Simulation summary

At the DFT (PBE) level, FeB-type HfSi shows an a of 6.898 angstrom, a cell parameter along the b axis of 3.792 angstrom, a c-axis lattice parameter of 5.245 angstrom, a ρ_calc of 10.00 g/cm^3, a ⟨d_NN⟩ of 2.590 angstrom and a minimum first-shell coordination distance d_min of Hf of 2.709 angstrom. As measured, it has a = 6.889, b = 3.772, c = 5.223 Å (diffraction, on the paper's own axes) and a density of 10.27 g/cm³ (FeB type).